First-principles data

We ran DD-RSH-CAM with spin-orbit coupling on K2BaSrSb2 (P-6m2) and found that its calculated band gap is 1.0 eV.

When orthorhombic BaNiF4 (Cmc21) is calculated with hybrid DFT (HSE06), the calculated band gap is 6.2 eV.

When monoclinic Gd4Ag15In5 (Cm) is calculated with DFT (r2SCAN), the calculated band gap is 0.0 eV.

When trigonal Mn5AlTe8 (P3m1) is calculated with hybrid DFT (HSE06), the calculated band gap is 0.4 eV.

When Be2SiO4 (R-3) is calculated with hybrid DFT (HSE06), the calculated band gap is 7.9 eV. Experimentally, it has a band gap of 8.5 eV (single crystal, 300 K, estimate from VUV reflection and luminescence excitation spectra).

We ran hybrid DFT (HSE06) on Ca2P2Se6 (R-3) and found that its calculated band gap is 3.2 eV.

We ran DFT (r2SCAN) on cubic MgCuP (P213) (NM calculation) and found that its calculated band gap is 1.2 eV.

When tetragonal Ca4P2O (I4/mmm) is calculated with r2SCAN+rVV10, the calculated band gap is 1.6 eV.